- zinc-blende GaN (space group F-43m, cubic): PBE+D3(BJ) V/N 11.9 Å³/atom; vs observed: GaN (P63mc): volume = 11.52 Å³/atom (diffraction)